rhombohedral InBNSb (R3m, No. 160) was studied in DFT-PBEsol, where its N(E) within ~0.2 eV of EF equals 0.132 states/eV per atom.
Within DFT-r2SCAN, SnFCl (P4/nmm) (on the lattice of PbFCl) is found to have a softest optical mode frequency at q = 0 (negative if unstable) of -104.8 1/cm.
tetragonal CoAgAl (I4mm, No. 107) (uniaxial strain ε = +1.6% along [001]) was studied in rev-vdW-DF2, where its volume per atom equals 14 Å³ per atom.
Within HSE06@PBE, hexagonal Cs3AgO (P63/mmc, No. 194) is found to have a computed energy band gap of 2.6 eV.
monoclinic PbWS2Se2 (P2/m, No. 10) (uniaxial strain ε = +0.8% along [001]) was studied in rev-vdW-DF2, where its strain energy per atom equals 0.375 meV per atom and its σ_uniaxial (tensile > 0) equals 0.519 GPa.
Within WC, tetragonal HgCd2SeTe2 (I-4m2, No. 119) is found to have a modulus of rigidity (Hill average) of 13.06 GPa, a Hill-averaged Young's modulus of 36.07 GPa, an elastic stiffness coefficient c11 of 72.68 GPa, an elastic stiffness coefficient c12 of 32.59 GPa, an elastic stiffness coefficient c13 of 46.05 GPa and an elastic stiffness coefficient c33 of 60.54 GPa.
spinel ZnGa2O4 (Fd-3m) was studied in DFT-PBEsol, where its softest optical mode frequency at q = 0 (negative if unstable) equals 127.0 1/cm, its relative permittivity εr (electronic contribution, averaged over directions) equals 4.196, its direction-averaged n(0) equals 2.048 and its signed birefringence (nε − nω) equals 0.000. Measurements on ZnGa2O4 (Fd-3m) find an electronic permittivity of 3.78 (single crystal, infrared ellipsometry) and a refractive index of 1.936 (spinel, single crystal, at 800 nm, ellipsometry).
Within MS2, a free-standing 2D crystal of TiGeS2Se2 (remark: doubtful) is found to have a N(E) within ~0.2 eV of EF of 0.142 states/eV per atom.
Within DFT-PBE, hexagonal NbN (P63mc, No. 186) is found to have a density ρ of 6.750 g cm⁻³, a mean nearest-neighbour distance of 1.979 Å, an a of 3.184 Å, a cell parameter along the c axis of 5.991 Å and a min. NN distance for Nb of 1.979 Å. Measurements on NbN (cubic, Fm-3m) find a density of 8360 kg/m³.
Within DFT-PBE, monoclinic FeCoW2O8 (P2, No. 3) is found to have an a of 4.701 Å, a b lattice parameter of 5.737 Å, a cell parameter along the c axis of 4.970 Å, a density ρ of 7.562 g cm⁻³, a mean nearest-neighbour distance of 1.904 Å and a conventional-cell β of 90.22 deg.
A free-standing 2D crystal of MoSSe was studied in DFT-r2SCAN, where its valence band maximum below the vacuum level equals 5.8 eV.
orthorhombic Ta3WMo2 (Amm2, No. 38) (uniaxial strain ε = -1.5% along [010]) was studied in DFT-r2SCAN, where its a equals 3.215 Å, its b lattice parameter equals 4.569 Å, its cell parameter along the c axis equals 13.60 Å, its density ρ equals 15.27 g cm⁻³, its mean nearest-neighbour distance equals 2.742 Å and its shortest bond length from W to its first coordination sphere equals 2.713 Å.
Within DFT-r2SCAN, tetragonal BaSrTi2O6 (P4/mmm, No. 123) (remark: doubtful: it includes the strain energy of another functional's geometry) is found to have an E_f of -3.4 eV atom⁻¹.
Within PBE+U, orthorhombic Ni2Ta2O7 (Ima2, No. 46) is found to have a largest single-site spin moment (m_max) of 1.800 μ_B.
Si9Ge3N16 (P1) (-1.5% biaxial strain in the (100) plane, other dimensions held) was studied in DFT-PBE, where its strain energy per atom equals 7.980 meV per atom and its mean in-plane stress (negative in compression) equals -7.802 GPa.
In2GaAlN4 (P3m1) (at 6 GPa) was studied in DFT-PBE, where its a equals 3.321 Å, its cell parameter along the c axis equals 10.95 Å, its density ρ equals 6.074 g cm⁻³, its mean nearest-neighbour distance equals 1.968 Å, its shortest bond length from Al to its first coordination sphere equals 1.856 Å and its longest Al bond length in the first coordination shell equals 1.989 Å.